r2SCAN+rVV10 gives BaCaMgSb2 (space group Cmc21) a one-dimensional rms displacement of Ba atoms at 298 K of 0.115 Å, a one-dimensional rms displacement of Ca atoms at 298 K of 0.109 Å, a one-dimensional rms displacement of Mg atoms at 298 K of 0.112 Å and a one-dimensional rms displacement of Sb atoms at 298 K of 0.101 Å. r2SCAN+SOC predicts that InNaSe2 (space group R-3m, rhombohedral) has a thermopower S (undoped, a direction, 900 K) of -356 μV K⁻¹ and an undoped c-axis Seebeck coefficient at 900 K of -738 μV K⁻¹. DFT (PBEsol) gives niobium triselenide (space group P21/m, monoclinic) a superconducting energy gap of 0.092 meV, a relative spread of SC gap values of 200 %, a London penetration depth λL of 140 nm, a SC coherence length (ξ) of 570 nm, a phonon-enhanced Sommerfeld coefficient of 2.5 mJ/(K² mol of formula units) and a spin-summed Fermi-level DOS of 0.18 per eV per atom. HSE06+SOC gives electrons in HgCdTe2 (space group R3m) a Seebeck coefficient (1e+18 cm⁻³ doping, 900 K) of -170 μV K⁻¹ and a Seebeck coefficient (1e+19 cm⁻³ doping, 900 K) of -115 μV K⁻¹. HSE06+SOC gives positive charge carriers (holes) in C2H8NNaO6P2 (space group P-1, triclinic) a Seebeck coefficient (1e+18 cm⁻³ doping, 300 K) of 662 μV K⁻¹, a Seebeck coefficient (1e+19 cm⁻³ doping, 300 K) of 463 μV K⁻¹, a Seebeck coefficient (1e+20 cm⁻³ doping, 300 K) of 267 μV K⁻¹ and a Seebeck coefficient (1e+21 cm⁻³ doping, 300 K) of 84 μV K⁻¹. HSE06+SOC gives AuBiOS (space group C2/m, monoclinic) an intrinsic Seebeck coefficient along the direction of highest electrical conductivity at 300 K of 229 μV K⁻¹, an intrinsic Seebeck coefficient along the direction of highest electrical conductivity at 600 K of 200 μV K⁻¹, an intrinsic Seebeck coefficient along the direction of highest electrical conductivity at 900 K of 182 μV K⁻¹, a Seebeck coefficient S of the undoped material at 300 K along the axis of second-highest conductivity of -203 μV K⁻¹, a Seebeck coefficient S of the undoped material at 600 K along the axis of second-highest conductivity of -169 μV K⁻¹ and a Seebeck coefficient S of the undoped material at 900 K along the axis of second-highest conductivity of -156 μV K⁻¹. HSE06+SOC predicts that electrons in SnPO3F (space group P21/c) has a Seebeck coefficient (1e+18 cm⁻³ doping, 600 K) of -530 μV K⁻¹, a Seebeck coefficient (1e+19 cm⁻³ doping, 600 K) of -334 μV K⁻¹, a Seebeck coefficient (1e+20 cm⁻³ doping, 600 K) of -153 μV K⁻¹ and a Seebeck coefficient (1e+21 cm⁻³ doping, 600 K) of -41 μV K⁻¹. DFT (r2SCAN) predicts that europium(II) tetraborate (space group Pmn21, orthorhombic) has a distance to the convex hull of 0.0 meV/atom, a cohesive energy per atom of 6.69 eV per atom and a crystal density of 5.07 g/cm3. DFT (r2SCAN) predicts that AlBa2SbO6 (space group Fm-3m, cubic) (absolute temperature 600 K) has a lattice thermal conductivity of 4.6 W/m-K, an isotopically pure κph of 4.6 W/m-K, a lattice thermal conductivity at a grain size of 100 nm of 3.4 W/m-K, a phonon thermal diffusivity Dph of 1.5 mm²/s, a CV per unit volume of 3.07 MJ/(m³ K) and a specific-heat-weighted anharmonic phonon linewidth in percent of frequency of 4.7. DFT (r2SCAN) predicts that PrTaO4 (space group P21/c) has a ΔEf of -3.5 eV per atom. DFT (r2SCAN) predicts that SnIrV (space group F-43m, cubic) has an elastic constant C11 of 258 GPa, an elastic constant C12 of 142 GPa and an elastic constant C44 of 57.0 GPa. r2SCAN+rVV10 gives UNa8O6 (space group R-3, rhombohedral) (absolute temperature 600 K) a median group velocity vg of the heat carriers in the direction of maximum thermal conductivity of 2.3 km/s and a median τph (heat carriers, highest-κ direction) of 5.7 ps. HSE06+SOC gives electrons in SrSn2As2 (space group R-3m) a maximum S²σ/τ at 300 K of 24 ×10¹⁰ W/(m K² s), a maximum S²σ/τ at 600 K of 53 ×10¹⁰ W/(m K² s) and a maximum S²σ/τ at 900 K of 83 ×10¹⁰ W/(m K² s). HSE06+SOC predicts that electrons in SnO (space group Pca21) has a Seebeck coefficient (1e+18 cm⁻³ doping, 300 K) of -488 μV K⁻¹, a Seebeck coefficient (1e+19 cm⁻³ doping, 300 K) of -295 μV K⁻¹, a Seebeck coefficient (1e+20 cm⁻³ doping, 300 K) of -138 μV K⁻¹ and a Seebeck coefficient (1e+21 cm⁻³ doping, 300 K) of -51 μV K⁻¹. DFT (r2SCAN) gives PtAgAsS2 (space group Cmc21, orthorhombic) a minimum As–S interatomic distance of 2.25 Å, a minimum Pt–S interatomic distance of 2.39 Å and a minimum Ag–S interatomic distance of 2.44 Å. r2SCAN+rVV10 gives In7CsS9 (space group Pmmn, orthorhombic) (absolute temperature 600 K) a lattice thermal conductivity of 0.66 W/m-K, an isotopically pure κph of 0.66 W/m-K, a lattice thermal conductivity at a grain size of 100 nm of 0.61 W/m-K, a phonon thermal diffusivity Dph of 0.42 mm²/s, a CV per unit volume of 1.58 MJ/(m³ K) and a specific-heat-weighted anharmonic phonon linewidth in percent of frequency of 7.2. DFT (r2SCAN) gives X2-YSO a centre wavenumber of the strongest Raman band of 92 cm⁻¹, an integrated intensity of the strongest Raman line as a percentage of the total of 13, an absolute Raman scattering efficiency of the strongest line of 26 ×10⁻⁹ per cm per sr, a Raman scattering efficiency dS/dΩ summed over all modes of 210 ×10⁻⁹ per cm per sr and an average high-frequency dielectric constant ε∞ of 3.30. In experiments on it, the electronic permittivity is 3.16 (greatest principal value, infrared generalized ellipsometry). DFT (r2SCAN) predicts that gallium monoxide (space group P41212, tetragonal) (remark: signs depend on the cell's orientation) has an ionic Pockels tensor component r41^ion of -0.33 pm/V. DFT (r2SCAN) predicts that Ba2Sc2(B2O5)(BO3)2 (space group C2/c) has an electron Fröhlich coupling constant of 5.93, a Frohlich coupling strength for holes of 7.18 and an average LO phonon energy of 58 meV. DFT (r2SCAN) predicts that ScPtBi (space group F-43m) has a phonon free energy at 50 K of 25 meV/atom, a phonon free energy at 100 K of 19 meV/atom, a phonon free energy at 200 K of -4 meV/atom, a phonon free energy at 298 K of -39 meV/atom, a phonon free energy at 600 K of -189 meV/atom and a phonon free energy at 1000 K of -447 meV/atom. r2SCAN+rVV10 predicts that arsenic(III) oxide (space group P21, monoclinic) (remark: without LO-TO splitting) has a highest phonon wavenumber at q = 0 (without LO–TO splitting) of 830 cm⁻¹. Measurements on As2O3 (P21/c) find a highest zone-centre phonon of 814 cm⁻¹ (Raman). r2SCAN+SOC predicts that PtGeSe3 (space group C2/m, monoclinic) (remark: The undoped crystal's own electrons and holes change the coefficient by 10 μV/K or more up to 10¹⁸ per cm³ at 900 K, and the second set's often at heavier doping and lower temperature too. Those values hang on the gap, and on giving electrons and holes the same relaxation time. r2SCAN usually makes a gap too narrow. HSE06 gives these bands a gap of 1.34 eV) has an intrinsic Seebeck coefficient at 600 K with DOS scattering of -608 μV K⁻¹ and an intrinsic Seebeck coefficient at 900 K with DOS scattering of -418 μV K⁻¹. hybrid DFT (HSE06) gives YInTeS (space group R3m) an ε∞ of 8.85, a refraction index of 2.97, a birefringence of 0.205, a sub-bandgap reflectance of 0.247 and an electronic polarizability αe of 20.5 Å³ per formula unit. HSE06+SOC gives ZnBeSi2P4 (space group I-4, tetragonal) an intrinsic a-axis conductivity per unit relaxation time (σa/τ) at T = 900 K of 7e-05 ×10¹⁸ per Ω m s and a ratio of c-axis electrical conductivity to relaxation time at 900 K without doping of 7e-05 ×10¹⁸ per Ω m s. DFT (r2SCAN) gives Ir2Si (space group Pnma) a relative increase in electrical resistivity with temperature at 300 K of 0.36 % per K, a 77 K resistivity of 7.7 uOhm cm, a lowest 8 nm nanowire resistivity among the three axes at 300 K of 60 uOhm cm, a current-weighted carrier mean free path ℓ (300 K) of 4.5 nm, a Drude lifetime τD at T = 300 K of 9.9 fs and a κe (Wiedemann–Franz, 300 K) of 16 W/m-K. HSE06+SOC predicts that positive charge carriers (holes) in BiGeF7 (space group P21, monoclinic) has a maximum S²σ/τ at 300 K of 5.7 ×10¹⁰ W/(m K² s), a maximum S²σ/τ at 600 K of 16 ×10¹⁰ W/(m K² s) and a maximum S²σ/τ at 900 K of 24 ×10¹⁰ W/(m K² s). r2SCAN+SOC gives Sr5As4 (space group Cmce, orthorhombic) (remark: The undoped crystal's own electrons and holes change the coefficient by 10 μV/K or more up to 10¹⁸ per cm³ at 600 K and up to 10¹⁹ at 900 K, and the second set's often at heavier doping and lower temperature too. Those values hang on the gap, and on giving electrons and holes the same relaxation time. r2SCAN usually makes a gap too narrow. HSE06 gives these bands a gap of 1.03 eV) an intrinsic a-axis conductivity per unit relaxation time (σa/τ) at T = 600 K of 0.0012 ×10¹⁸ per Ω m s, an intrinsic a-axis conductivity per unit relaxation time (σa/τ) at T = 900 K of 0.013 ×10¹⁸ per Ω m s, an undoped electrical conductivity over relaxation time along the b axis at 600 K of 0.023 ×10¹⁸ per Ω m s, an undoped electrical conductivity over relaxation time along the b axis at 900 K of 0.32 ×10¹⁸ per Ω m s, a ratio of c-axis electrical conductivity to relaxation time at 600 K without doping of 0.035 ×10¹⁸ per Ω m s and a ratio of c-axis electrical conductivity to relaxation time at 900 K without doping of 0.47 ×10¹⁸ per Ω m s. r2SCAN+SOC predicts that electrons as charge carriers in ordered W0.5Mo0.5S2 (space group Cmm2, orthorhombic) (remark: The undoped crystal's own electrons and holes change the coefficient by 10 μV/K or more up to 10¹⁸ per cm³ at 900 K, and the second set's often at heavier doping and lower temperature too. Those values hang on the gap, and on giving electrons and holes the same relaxation time. r2SCAN usually makes a gap too narrow. HSE06 gives these bands a gap of 1.49 eV) has a maximum S²σ/τ at 300 K of 22 ×10¹⁰ W/(m K² s), a maximum S²σ/τ at 600 K of 59 ×10¹⁰ W/(m K² s) and a maximum S²σ/τ at 900 K of 91 ×10¹⁰ W/(m K² s). DFT (r2SCAN) predicts that strontium nitride bromide (space group R-3m, rhombohedral) has an electron Fröhlich coupling constant of 2.09, a polaron binding energy for electrons of 86 meV, a polaron mass for electrons of 0.84 m_0, a Frohlich coupling strength for holes of 7.27 and an average LO phonon energy of 40 meV. r2SCAN+rVV10 predicts that PdNb2S6 (space group C2/m, monoclinic) has a minimum Pd–S interatomic distance of 2.33 Å and a minimum Nb–S interatomic distance of 2.48 Å. r2SCAN+U predicts that Co2SrO4 (space group P21/m, monoclinic) has a phonon free energy at 50 K of 75 meV/atom, a phonon free energy at 100 K of 74 meV/atom, a phonon free energy at 200 K of 68 meV/atom, a phonon free energy at 298 K of 56 meV/atom, a phonon free energy at 600 K of -17 meV/atom and a phonon free energy at 1000 K of -168 meV/atom. r2SCAN+U gives NiCrO4·H2O (space group C2/c, monoclinic) (absolute temperature 300 K) a 50% quantile of the κL-weighted phonon frequency distribution of 65 cm⁻¹ and a 90% quantile of the κL-weighted phonon frequency distribution of 173 cm⁻¹.